{"formula": "NaCaScF6", "sg": "P3", "xc": "r²SCAN", "atomic volume [Å3/atom]": 11}
{"formula": "LaInTe2", "sg": "R3m", "case": "[11-20] axis strained uniaxially by +1%", "xc": "mBEEF", "atomic volume [Å3/atom]": 39}
{"formula": "nickel tungstate (NiWO4)", "sg": "P2/c", "case": "ε_biax = +0.75% in the (010) plane", "xc": "PBEsol", "remark": "not the ground state", "atomic volume [Å3/atom]": 10, "observed": "unstrained NiWO4 (P2/c): volume = 10.65 Å³/atom (diffraction)"}
{"formula": "V2Co3Ni", "sg": "Cmmm", "case": "external pressure of 10 GPa", "xc": "PET-OMat-S (machine-learned potential)", "atomic volume [Å3/atom]": 11}
{"formula": "ordered RbKSe0.5S0.5", "sg": "Pmn2_1", "case": "ε_biax = -1% in the (010) plane", "xc": "PBEsol", "atomic volume [Å3/atom]": 33}
{"formula": "Hg4SeSPo2", "sg": "I-4", "xc": "HSE06", "atomic volume [Å3/atom]": 33}
{"formula": "CoPdCu2N", "sg": "P4/mmm", "case": "ε_biax = -4.5% in the (001) plane", "xc": "AM05", "atomic volume [Å3/atom]": 10}
{"formula": "Pb2CdSe2Te", "sg": "Cm", "xc": "r²SCAN", "atomic volume [Å3/atom]": 29}
{"formula": "GaAlBAs3", "sg": "P3m1", "case": "external pressure of 10 GPa", "xc": "TM", "atomic volume [Å3/atom]": 18}
{"formula": "SrMgZnGa2", "sg": "I-4m2", "case": "ε_biax = +0.75% in the (110) plane", "xc": "PBEsol", "atomic volume [Å3/atom]": 22}
{"formula": "zinc-blende SiGe", "sg": "F-43m", "case": "+2% biaxial strain in the (110) plane", "xc": "PBEsol", "atomic volume [Å3/atom]": 22}
{"formula": "Ca2ScAgO4", "sg": "P4/mmm", "xc": "HSE06", "atomic volume [Å3/atom]": 16}
{"formula": "RhNiCuIn", "sg": "F-43m", "xc": "r²SCAN", "atomic volume [Å3/atom]": 14}
{"formula": "TiTa3Zr2N6", "sg": "R32", "xc": "r²SCAN", "atomic volume [Å3/atom]": 11}
{"formula": "wurtzite cadmium selenide", "sg": "P6_3mc", "case": "external pressure of 0.5 GPa", "xc": "r²SCAN", "atomic volume [Å3/atom]": 29, "observed": "CdSe (P63mc) at ambient pressure: volume = 28.05 Å³/atom (diffraction)"}
{"formula": "LuScN2", "sg": "C2/m", "xc": "HSE06", "atomic volume [Å3/atom]": 12}
{"formula": "CsBi2F7", "sg": "Cmmm", "case": "at 7.5 GPa", "xc": "r²SCAN", "atomic volume [Å3/atom]": 18}
{"formula": "Cs3FBr2", "sg": "P-3m1", "xc": "r²SCAN", "atomic volume [Å3/atom]": 40}
{"formula": "MgAu2Sn", "sg": "P4/mmm", "xc": "PBEsol", "atomic volume [Å3/atom]": 19}
{"formula": "ordered AgAlSe0.5S1.5", "sg": "C2", "xc": "PBEsol", "atomic volume [Å3/atom]": 21}
{"formula": "ordered Rb0.5Li0.5Br", "sg": "P4/nmm", "xc": "HSE06", "atomic volume [Å3/atom]": 31, "observed": "Rb0.5Li0.5Br (Cmcm): volume = 31.56 Å³/atom (diffraction)"}
{"formula": "chalcopyrite silver indium selenide", "case": "ε_biax = +1.5% in the (110) plane", "xc": "AM05", "atomic volume [Å3/atom]": 28, "observed": "unstrained AgInSe2 (I-42d): volume = 27.27 Å³/atom (diffraction)"}
{"formula": "indium (In)", "sg": "I4/mmm", "case": "ε_biax = +3% in the (100) plane", "xc": "rev-vdW-DF2", "atomic volume [Å3/atom]": 28, "observed": "unstrained In (I4/mmm): volume = 26.02 Å³/atom (diffraction)"}
{"formula": "Bi2SnTe", "sg": "I-42d", "xc": "r²SCAN", "atomic volume [Å3/atom]": 43}
{"formula": "CuNb2S5O", "sg": "P1", "case": "[010] axis strained uniaxially by +4.5%", "xc": "r²SCAN+rVV10", "atomic volume [Å3/atom]": 21}
{"formula": "CsCuSe", "sg": "Cmcm", "case": "-2.4% uniaxial strain along [100]", "xc": "r²SCAN", "atomic volume [Å3/atom]": 36}
{"formula": "face-centered cubic lithium metal", "xc": "LDA", "atomic volume [Å3/atom]": 19, "observed": "volume = 21.35 Å³/atom (diffraction)"}
{"formula": "Nb3WO6", "sg": "R3", "xc": "r²SCAN", "atomic volume [Å3/atom]": 11}
{"formula": "Sc3TiIr4", "sg": "P4/mmm", "xc": "r²SCAN", "atomic volume [Å3/atom]": 16}
{"formula": "LiLa2AuO2Te2", "sg": "P-4m2", "case": "ε_biax = -0.75% in the (001) plane", "xc": "PBEsol", "atomic volume [Å3/atom]": 21}
{"formula": "anatase-type ZrO2", "sg": "I41/amd", "case": "at 4 GPa", "xc": "SCAN", "atomic volume [Å3/atom]": 14, "observed": "ZrO2 (P21/c) at ambient pressure: volume = 11.72 Å³/atom (diffraction)"}
{"formula": "ordered Mg0.4Cd0.6S0.4Se0.6", "sg": "R3m", "xc": "r²SCAN", "atomic volume [Å3/atom]": 26}